DFT results

compound, space group, system, method, remark, result, lab value
WZrSi₂, "Pmmm, orthorhombic", pressure: 3 GPa, DFT (LDA), -, cell volume per atom 15.2 A^3/atom, -
ZrHf₂S₂Se₄, -, "two-dimensional (2D) nanosheet, +2.25% in-plane uniaxial strain perpendicular to the shortest lattice vector, other dimensions fixed", HSE06@PBE, -, E_vac − E_CBM 4.55 eV, -
SnGeSi4N8, Pm, -, SevenNet-l3i5+D3(BJ) (machine-learned potential), -, K0 168 GPa, -
Sn₄Cu₉Gd, "I4/mcm, tetragonal", -, PBE+U, -, "calculated band gap on the k-point mesh, which may exceed the true gap (0 if below 0.1 eV) 0.00 eV", -
Pt₂Rh₂LaSm, "Imm2, orthorhombic", (001) plane strained biaxially by -1.5%, DFT (r2SCAN), "doubtful: the cells may be in different spin or electronic states, so their differences needn't come from the stated change", total magnetic moment per atom 0.96 Bohr magnetons per atom, -
MgCoCr4O8, F-43m, -, DFT (r2SCAN), -, largest local magnetic moment (spin contribution) 2.900 Bohr magnetons, -
BiGaCu₆, "Pmm2, orthorhombic", -, DFT-PBE, -, calculated Eg 0.00 eV, -
W3Re, Pm-3n, -3% biaxial strain in the (001) plane, DFT-PBEsol, -, density 20.46 g/cm^3; average nearest-neighbor distance ⟨dNN⟩ 2.523 angstrom; shortest W–X distance (X in the first shell) 2.416 angstrom; maximum distance from W to its first-shell neighbors 3.074 angstrom; strain perpendicular to the (001) plane 2.002 %, -
Ru₃LaSi₂, "P6/mmm, hexagonal", -, DFT-PBEsol, -, cell volume per atom 16.3 A^3/atom, Ru3LaSi2 (P63/m): volume 16.55 Å³/atom (diffraction)
CuBa₂Se₃, "P-6, hexagonal", -, DFT (r2SCAN), -, cell volume per atom 39.4 A^3/atom, -
Zn₃SeTe₂, "P6₃mc, hexagonal", -, Stillinger-Weber (force field), -, lowest zone-centre optic mode frequency (negative when imaginary) 32.28 cm-1, -
zinc blende indium monophosphide, "F-43m, cubic", -0.5% axial strain in the [110] direction, DFT-PBEsol, without LO-TO splitting, top zone-centre optical mode 297 cm-1, "unstrained InP (zinc blende (B3), F-43m): highest zone-centre phonon 306.9 cm⁻¹ (confocal micro-Raman)"
ReSTe, "R3m, rhombohedral", -, DFT (LDA), -, elastic constant C13 41.05 GPa; elastic constant C33 75.14 GPa; elastic constant C44 10.19 GPa; ν (Hill average) 0.326, -
W3ReSe8, P-6m2, at 6 GPa, DFT (r2SCAN), "doubtful: the average over energy may be far from the value at the Fermi level itself, and can even change the other way", D(E) averaged from about 0.4 eV below to about 0.4 eV above EF 0.226 states/eV per atom, -
TaReAs₃, "Cm, monoclinic", -, SevenNet-l3i5 (machine-learned potential), without LO-TO splitting, top zone-centre optical mode 275 cm-1, -
Ti₃WSi₂Ge₂, "Pmm2, orthorhombic", -, PET-OMAD-S (machine-learned potential), -, formation energy per atom -0.42 eV per atom, -
GaAu, "Pnma, orthorhombic", -, DFT-PBEsol, -, cell parameter a 6.054 angstrom; cell length b 3.633 angstrom; lattice parameter c 6.318 angstrom; density 12.75 g/cm^3; average nearest-neighbor distance ⟨dNN⟩ 2.598 angstrom, "a = 6.267, b = 3.421, c = 6.397 Å (diffraction, on the paper's own axes)"
WPtS2Se2, C2/m, at 2 GPa, r2SCAN+rVV10, -, maximum distance from Pt to its first-shell neighbors 2.541 angstrom; volume change -4.703 %, -
Sc2B2SbP3, Fmm2, -, DFT-PBEsol, -, cell volume per atom 18.1 A^3/atom, -
Hg₂SSe, "P3m1, trigonal", (0001) plane strained biaxially by -1%, SevenNet-0 (machine-learned potential), -, strain energy Es 1.239 meV atom⁻¹; mean in-plane normal stress in the tension-positive convention -0.690 GPa, -
GaMnNi₂, "Fm-3m, cubic", -, DFT-PBE, -, D(E) averaged from about 0.2 eV below to about 0.2 eV above EF 0.659 states/eV per atom; average band velocity magnitude at EF 4.346 10⁵ m/s; spin polarization ratio near the Fermi energy -34.23 %; largest local magnetic moment (spin contribution) 3.597 Bohr magnetons, "ordered moment 2.74 μB (L2_1, for Mn, extrapolated to 0 K, polarised neutron scattering)"
HfWNb₂O₈, "C2/m, monoclinic", -, DFT-PBE, -, formation energy per atom -2.50 eV per atom, -
ZrVC2, P4/mmm, +1.5% biaxial strain in the (001) plane, DFT-PBEsol, -, electronic density of states at the Fermi level N(EF) 0.481 states/eV per atom; average band velocity magnitude at EF 3.991 10⁵ m/s; strain energy Es 8.300 meV atom⁻¹; mean in-plane normal stress in the tension-positive convention 8.350 GPa, -
Mo₄S₅Te₃, "Pm, monoclinic", +2% axial strain in the [010] direction, PBE+D3(BJ), -, cell parameter a 5.629 angstrom; cell length b 3.338 angstrom; lattice parameter c 12.78 angstrom; density 6.410 g/cm^3; average nearest-neighbor distance ⟨dNN⟩ 2.478 angstrom; shortest Te–X distance (X in the first shell) 2.685 angstrom, -
Fe₂PCl, -, "two-dimensional (2D) nanosheet, uniaxially strained by +1% along a shortest lattice vector", DFT-PBEsol, -, calculated Eg 0.00 eV, -
zinc blende ZnTe, -, "-3% biaxial strain in (110), no Poisson relaxation", GW (G0W0 from PBE), -, calculated smallest direct gap 2.199 eV, unstrained ZnTe (F-43m): band gap 2.3 eV (300 K)
AlIn₂N₃, "Immm, orthorhombic", -, DFT (LDA), -, calculated smallest direct gap 0.973 eV, -
Ga₄ZnCdO₈, "F-43m, cubic", -1.2% axial strain in the [110] direction, DFT-PBE, doubtful, hole effective mass (harmonic mean over directions) 1.937 m0, -
yttrium orthoniobate, "P2/c, monoclinic", -, DFT-PBEsol, -, K0 161 GPa, -
Lu2SbBi, R-3m, -, MACE-MPA-0 (machine-learned potential), -, GH 32.68 GPa; Hill Young's modulus EH 82.61 GPa; elastic constant C11 100.2 GPa; elastic constant C12 32.50 GPa; elastic constant C13 43.39 GPa; elastic constant C33 86.00 GPa, -
IrNiCu4Ga4, P4mm, -, SevenNet-0 (machine-learned potential), doubtful: it relaxed to a cell whose proportions differ from the given one's by over 8%, lowest zone-centre optic mode frequency (negative when imaginary) 32.90 cm-1, -
MoTaAs₂I₂, "Cm, monoclinic", +2% axial strain in the [010] direction, PBE+D3(BJ), -, cell parameter a 12.80 angstrom; cell length b 3.559 angstrom; lattice parameter c 6.035 angstrom; density 8.316 g/cm^3; average nearest-neighbor distance ⟨dNN⟩ 2.628 angstrom; shortest Mo–X distance (X in the first shell) 2.547 angstrom, -